Calculated properties

Crystal	Symmetry	measured	Functional	Remark	Result
CaLiP	P63/mmc	-	rev-vdW-DF2	without LO-TO splitting	highest zone-center phonon frequency 468 cm-1
FeO	P42/mmc	FeO (Fm-3m): ordered moment 4.03 μB (for Fe, for the composition Fe₀.₉₉O, at 8 K, by neutron diffraction, on a powder)	r2SCAN+SOC	not the ground state	density of states within about 0.2 eV of the Fermi level 0.519 states/eV per atom; largest spin moment on one atom 2.002 μB; largest orbital moment on one atom, in size 0.064 μB
B-type Sc2O3	-	Sc2O3 (Ia-3): refractive index 1.994 (at 589 nm)	HSE06+BSE	-	binding energy of the lowest direct exciton 0.672 eV; energy of the lowest bright exciton 5.006 eV; refractive index at 589 nm with excitons 2.197
Si7C	I-42m	-	GFN1-xTB (tight binding)	-	volume 19 Å³/atom
AuNiTe	P4/nmm	-	PBEsol+DMFT	-	largest lasting moment of a d shell in the paramagnet 0.101 μB; largest instantaneous moment of a d shell 0.967 μB; mass enhancement of the quasiparticles 1.351
CdBeSeTe	Pmm2	-	DFT-LDA	without LO-TO splitting	highest zone-center phonon frequency 470 cm-1
ZrCaP2O8	C2/m	-	r2SCAN meta-GGA	-	calculated band gap 4.3 eV
Cu2IrMg	P4/mmm	-	r2SCAN meta-GGA	-	formation energy -0.1 eV/atom